With DFT-PBEsol, we obtain for MgHg2S3(11-20) in P3m1, No. 156 (6.2 Å thick film) a VBM depth below vacuum of 5.74 eV. With PBEsol+D3, we obtain for ordered AgAl0.5Ga0.5AsI(100) in C2, No. 5 (6.1 Å thick film) a VBM depth below vacuum of 4.74 eV. With DFT-PBE, we obtain for TlAlPAs(010) in Pm, No. 6 (6.2 Å thick film) a VBM depth below vacuum of 5.12 eV. Calculations on the (110) surface of half-Heusler TiPtGe in F-43m (4.2 Å film) with DFT-r2SCAN yield a VBM depth below vacuum of 4.32 eV. Calculations on rock salt MgS(001) (10.4 Å thick film) with WC yield a VBM depth below vacuum of 5.58 eV. Calculations on a nanosheet of ordered In0.75Ga0.25Te0.25Se0.75 in Cm, No. 8 (1-layer-thick film) with HSE06@PBE (remark: doubtful) yield a VBM depth below vacuum of 6.17 eV. Experiment gives MgO (Fm-3m) an ionisation energy of 6.7 eV (MIES). With DFT-PBEsol, we obtain for MgO(110) in F-43m, No. 216 (8.2 Å thick film) a VBM depth below vacuum of 5.49 eV. With WC, we obtain for the (11-20) surface of InGa2As3 in P3m1 (8.4 Å film) a VBM depth below vacuum of 4.91 eV. With DFT-PBEsol, we obtain for the (010) surface of BeCd4Se2Te3 in Cm (6.5 Å film) a VBM depth below vacuum of 5.48 eV. Calculations on MgSnAs2(11-20) in R3m, No. 160 (6.5 Å thick film) with vdW-DF-cx yield a VBM depth below vacuum of 5.09 eV. Experimentally, the (110) surface of GaP (F-43m) has an ionisation energy of 5.95 eV ((110) face). With DFT-PBEsol, we obtain for GaP(110) (7.7 Å thick film) a VBM depth below vacuum of 5.37 eV. Calculations on ordered Ge0.25Si0.75O2(010) in Immm, No. 71 (9.0 Å thick film) with DFT-PBEsol yield a VBM depth below vacuum of 7.76 eV.